Simulation summary

corundum-type Mg4Ta2O9, +1.5% (0001) biaxial strain
functional: r²SCAN
computed electronic band gap: 4.60 eV

HfRh4In2Si (P4/mmm)
functional: PBEsol+DMFT
computed electronic band gap: 0.00 eV

NiCrSb2 (P6_3/mmc), in the unit cell of NiWSb2
functional: r²SCAN
total magnetic moment per atom: 0.83 Bohr magnetons per atom

Y2CN2O2 (P-3m1)
functional: HSE
computed electronic band gap: 5.26 eV

Mg4PdAu2 (R-3m)
functional: r²SCAN
density of states within about 0.2 eV of the Fermi energy: 0.304 states/eV per atom

TiC (P6_3/mmc), pressure: 8 GPa
functional: SCAN
average volume per atom: 10.4 Å³/atom
lab value: TiC (Fm-3m) at ambient pressure: volume 10.13 Å³/atom (diffraction)

AlAsSiS (P3m1), +1% biaxial strain in the (0001) plane, other dimensions held
functional: rev-vdW-DF2
CBM effective mass: 0.52 m_e

Sc2MnZrO6 (R3), on the lattice of Sc2MnTiO6
functional: r²SCAN
total magnetic moment per atom: 0.50 Bohr magnetons per atom

AuAg2S2 (C2/m)
functional: r²SCAN
density of states within about 0.2 eV of the Fermi energy: 0.143 states/eV per atom

C6H2Cl2O4 (P2_1/c), -2% (001) biaxial strain
functional: r²SCAN+D3(BJ)
CBM effective mass: 2.69 m_e

Eu2SiN2O2 (P-3m1), pressure: 2 GPa
functional: HSE
remark: doubtful
computed electronic band gap: 1.49 eV

Fe7Sn (I4/mmm), -3% uniaxial deformation along [001], cell otherwise fixed
functional: GGA-PBEsol
E(ε) − E(0): 7.912 meV atom⁻¹
axial stress under uniaxial loading (tensile positive): -6.696 GPa

wurtzite MgTe, shear strain of +1.8% between the [1-100] and [11-20] directions
functional: LDA
hole effective mass mh* harmonically averaged over directions: 0.405 m_e

Tl3SbBr6 (Fm-3m)
functional: WC
frequency of the lowest Γ-point optical mode (negative values denote imaginary frequencies): -56.62 1/cm

2H-Si, shear strain of +1.5% between the [11-20] and [0001] directions
functional: HSE
computed electronic band gap: 0.94 eV
lab value: unstrained Si (4-layer polytype, P63/mmc): band gap 1.2 eV (optical transmission)

Rb2HfClBr5 (I4mm)
functional: rSCAN
computed electronic band gap: 3.64 eV